Within r²SCAN, monoclinic CaLa2BSn (C2/m) is found to have a density of 5.132 g/cm³, a mean distance to the nearest neighbour of 2.842 Å and a mean distance from B to its 6 nearest neighbours of 2.625 Å.
A (11-20)-oriented slab of HgSnBi2 (≈9-Å-thick layer, film plane {110} in the underlying cubic frame, outermost Hg exchanged for Cd) was studied in GGA-PBEsol (remark: doubtful), where its density of states within about 0.2 eV of the Fermi level equals 0.592 states/eV per atom.
Within GW (G0W0@PBE), orthorhombic Sc2GaAlAs4 (Amm2) is found to have a computed band gap of 1.36 eV.
Within r2SCAN+SOC, monoclinic SrPd3P (C2/m) is found to have a density of states within about 0.4 eV of the Fermi level of 0.403 states/eV per atom.
A Zn substitutional on Li in hexagonal lithium manganese borate (1 of 6 replaced) was studied in r²SCAN (remark: not the ground state), where its substitution energy equals 4.07 eV.
Within r2SCAN+SOC, a neutral Zn vacancy in cubic LaScZn4 (F-43m) (24-atom supercell, referenced to the pure elements) is found to have a formation energy of 1.40 eV.
A Hg substitutional on Ga in tetragonal Ga2Se2Te (I41md) (1 of 16 replaced) was studied in GGA-PBEsol (remark: doubtful), where its net spin moment of the cell equals 0.189 μB and its largest spin moment on one atom equals 0.032 μB.
Within HISS, In substituting for Ge in GeO2 (Ama2) (1 in 12) is found to have a computed gap between filled and empty levels of 3.394 eV, a net spin moment of the cell of 1 μB and a largest spin moment on one atom of 0.823 μB.
A W substitutional on Ag in chalcopyrite silver thioaluminate (I-42d) (1 of 8 replaced) was studied in r²SCAN, where its computed widest gap near the Fermi level equals 0.680 eV and its computed gap between filled and empty levels equals 0.140 eV. As measured, undoped AgAlS2 (I-42d) has a band gap of 3.13 eV (single crystal, room-temperature gap).
Within r²SCAN, monoclinic HfTiGe4 (C2/m) is found to have a lattice constant a of 9.621 Å, a lattice constant b of 3.167 Å and a lattice constant c of 7.184 Å.
A neutral O vacancy in tetragonal ZnMnAsO (P4mm) (supercell of 32 atoms) was studied in r²SCAN, where its net spin moment of the cell equals 0.001 μB and its largest spin moment on one atom equals 3.897 μB.
Within HSE06, a W substitutional on Ta in trigonal K3HfTa2O9 (P-3m1) (1 of 6 replaced) is found to have a substitution energy of 0.07 eV.
Within GGA-PBEsol, monoclinic BiTeO4 (C2) is found to have a lattice constant a of 12.78 Å, a lattice constant b of 5.608 Å, a lattice constant c of 10.27 Å and a β of the conventional cell of 115.2 °.
Within SevenNet-l3i5 (machine-learned potential), monoclinic Sc5O2 (C2/c) is found to have a bulk modulus of 143 GPa.
Within PBEsol+DMFT, cubic MgZrIrCo (F-43m) is found to have a largest lasting moment of a d shell in the paramagnet of 0.248 μB and a largest instantaneous moment of a d shell of 1.431 μB.
Ti5Ge3 (Fmmm) was studied in r²SCAN, where its lattice constant a equals 9.401 Å, its lattice constant b equals 9.401 Å and its lattice constant c equals 11.59 Å.
the tetragonal BaMn2Ge2 (101) surface (I4/mmm) (3.8 Å thick film) was studied in r²SCAN, where its computed band gap equals 0.00 eV.
the tetragonal Sc2AsSb (110) surface (P4/mmm) (8.4 Å thick film) was studied in r²SCAN, where its computed band gap equals 0.00 eV.
The (10-10) surface of FeCo3Pd2 (P-3m1) (9.0 Å film) was studied in HSEsol (remark: doubtful: it includes the strain energy of another functional's geometry), where its surface energy equals 1.75 J/m2.
The (11-20) surface of CuAl3 (R-3m) (4.2 Å film) was studied in HSE06 (remark: doubtful: it includes the strain energy of another functional's geometry), where its surface energy equals 1.13 J/m2.
the orthorhombic BaAuGe2 (001) surface (Cmcm) (11.2 Å thick film) was studied in LDA (remark: doubtful: it includes the strain energy of another functional's geometry), where its surface energy equals 0.99 J/m2.
Within GGA-PBEsol, a Mn substitutional on Cd in stannite Cu2CdSnTe4 (1 of 4 replaced) (remark: doubtful: the moment doesn't fit the electron count, so bands are partly filled on this k-mesh) is found to have a net spin moment of the cell of 4.777 μB and a largest spin moment on one atom of 4.143 μB.
the trigonal HfTa3C2As2 (11-20) surface (P3m1) (8.3 Å thick film) was studied in HISS, where its density of states within about 0.2 eV of the Fermi level equals 0.327 states/eV per atom.
Within GGA-PBEsol, a (110)-oriented slab of holmium(III) phosphate (HoPO4) (thickness of about 10 Å, with substitution of the outermost O by Se) is found to have a magnetic moment of 0.61 μB/atom.